Na4Zr2TiO4(CO3)4 (C2/c): theory against experiment

Volume. Calculations give 11.12 Å³/atom with r²SCAN. In the lab it is 11.19 Å³/atom (diffraction).

Density. Calculations give 3.46 g/cm³ with r²SCAN. Experiment gives 3.36 g/cm³ (sabinaite).